{"compound": "Ga3InSe3S", "space_group": "P3m1", "method": "PBE+D3(BJ)", "lattice parameter a [Å]": 3.787, "cell length c [Å]": 15.94, "density ρ [g/cm3]": 4.974, "mean nearest-neighbour distance [Å]": 2.490, "minimum first-shell distance around Ga [Å]": 2.401, "maximum first-shell Ga–neighbour separation r_max [Å]": 2.616}
{"compound": "VNbTa4N6", "space_group": "P-6", "system": "under 7.5 GPa", "method": "r²SCAN", "calculated bandgap [eV]": 0.00}
{"compound": "ZrAl2MgO6", "space_group": "Imm2", "method": "GGA-PBEsol", "density ρ [g/cm3]": 4.638, "mean nearest-neighbour distance [Å]": 1.909, "lattice parameter a [Å]": 5.133, "b [Å]": 7.446, "cell length c [Å]": 4.974, "mean distance between the magnesium site and the 5 closest atoms [Å]": 2.123}
{"compound": "TiTaHf2N4", "space_group": "Cmmm", "method": "LDA", "density of states N(E) averaged over approximately EF ± 0.2 eV [states/eV per atom]": 0.392}
{"compound": "wurtzite cadmium sulphide", "space_group": "P63mc", "method": "r²SCAN", "calculated bandgap [eV]": 1.62, "experimental value": "band gap 2.42 eV (wurtzite, at Γ)"}
{"compound": "Nb3Sb", "space_group": "Pm-3n", "system": "+1.6% biaxial strain in the (001) plane", "method": "SevenNet-l3i5 (machine-learned potential)", "volume per atom [Å^3/atom]": 19.1, "experimental value": "unstrained Nb3Sb (Pm-3n): volume 18.24 Å³/atom (diffraction)"}
{"compound": "CoFeGeSi", "space_group": "P21", "system": "biaxial ε∥ = +1%, (001) plane", "method": "PET-OMat-S (machine-learned potential)", "strain energy [meV/atom]": 2.132, "average of the two in-plane principal stresses (tension taken as positive) [GPa]": 2.875}
{"compound": "BiCd2Br", "space_group": "P-6m2", "system": "in the Mn2BiBr lattice", "method": "r²SCAN", "Fermi-level density of states [states/eV per atom]": 0.382, "Fermi velocity averaged over the Fermi surface [10⁵ m/s]": 5.633}
{"compound": "AlGa4InN6", "space_group": "P3m1", "method": "SevenNet-l3i5 (machine-learned potential)", "ΔHf [eV per atom]": -0.52}
{"compound": "Hf2BiKO6", "space_group": "Amm2", "system": "biaxial ε∥ = +3%, (001) plane", "method": "GGA-PBE", "maximum first-shell K–neighbour separation r_max [Å]": 3.643, "lattice strain Δd/d0 of the (001) planes [%]": -2.382}
{"compound": "EuSr3Si8", "space_group": "R32", "method": "HSE", "remark": "doubtful: the step to a band edge, which was taken from another method's bands, may not hold here", "calculated bandgap [eV]": 0.00}
{"compound": "CrWO6", "space_group": "P6/mmm", "method": "PET-OMat-S (machine-learned potential)", "K0 [GPa]": 114}
{"compound": "GeBiSb3S7", "space_group": "P3m1", "method": "PET-OMAD-S (machine-learned potential)", "remark": "doubtful: it includes the strain energy of another functional's geometry", "ΔHf [eV per atom]": -0.28}
{"compound": "Co2Si (dicobalt silicide)", "space_group": "P63/mmc", "system": "under 6 GPa", "method": "r²SCAN", "density of states N(E) averaged over approximately EF ± 0.2 eV [states/eV per atom]": 0.723}
{"compound": "Co3Ru3WTa", "space_group": "P4mm", "system": "biaxial ε∥ = +0.75%, (001) plane", "method": "revTPSS", "density of states N(E) averaged over approximately EF ± 0.2 eV [states/eV per atom]": 0.836, "strain energy [meV/atom]": 1.752, "average of the two in-plane principal stresses (tension taken as positive) [GPa]": 2.977}
{"compound": "B6N5P", "space_group": "P-6m2", "method": "PBE+D3(BJ)", "volume per atom [Å^3/atom]": 10.2}
{"compound": "SnZnS2", "space_group": "P4mm", "method": "LDA", "volume per atom [Å^3/atom]": 21.0}
{"compound": "HgCdTe2", "space_group": "P-4m2", "system": "ε_[100] = -2%, uniaxial", "method": "Stillinger-Weber (force field)", "remark": "without LO-TO splitting", "top zone-centre optical mode [cm-1]": 196}
{"compound": "TiHfSi4", "space_group": "Amm2", "method": "GGA-PBE", "lattice parameter a [Å]": 3.621, "b [Å]": 3.619, "cell length c [Å]": 14.16, "density ρ [g/cm3]": 6.063, "mean nearest-neighbour distance [Å]": 2.542, "minimum first-shell distance around Hf [Å]": 2.686}
{"compound": "SnO2 (tin dioxide)", "space_group": "Imma", "method": "HSE06@PBE", "calculated smallest valence-to-conduction band gap at the same k-point [eV]": 3.519, "experimental value": "SnO2 (P42/mnm): band gap 3.6 eV (300 K, optical)"}
{"compound": "V4AlTe8", "space_group": "F-43m", "method": "HSE", "maximum site-projected spin moment [Bohr magnetons]": 2.112}
{"compound": "LiNiLa2Sb4", "space_group": "P-4m2", "method": "MACE-MPA-0 (machine-learned potential)", "volume per atom [Å^3/atom]": 25.4}
{"compound": "Mo2WGeSi5", "space_group": "Cm", "system": "-3.6% [010] uniaxial strain, lateral dimensions fixed", "method": "MACE-MPA-0 (machine-learned potential)", "strain energy [meV/atom]": 32.72, "uniaxial normal stress (compression negative) [GPa]": -21.87}
{"compound": "Fe2CoNiB4", "space_group": "Pm", "method": "MACE-MPA-0 (machine-learned potential)", "K0 [GPa]": 256}